DFT results

* Ti2Pd2GeSi (R3m): SevenNet-l3i5 (machine-learned potential) volume 17.3 Å³/atom
* CsAgPo (No. 129), ε_biax = +3% in the (001) plane: PET-MAD-S 1.6 (machine-learned potential) volume 39.2 Å³/atom
* Ga4NAs3 (Cm): r2SCAN volume 19.5 Å³/atom
* Ti2W (No. 139): LDA volume 15.5 Å³/atom
* KNaMg2P2 (No. 99): r²SCAN+D3(BJ) volume 22.7 Å³/atom
* CdGaSbS (No. 160), ε_biax = -0.8% in the (11-20) plane: MS-PBEl volume 27.4 Å³/atom
* HgTe (F-43m), +0.5% biaxial strain in the (110) plane: PET-OMat-S (machine-learned potential) volume 37.3 Å³/atom [measured: unstrained HgTe (F-43m): volume 34.01 Å³/atom (diffraction)]
* Hf2SnS4Se2 (P-3m1): vdW-DF-cx volume 23.1 Å³/atom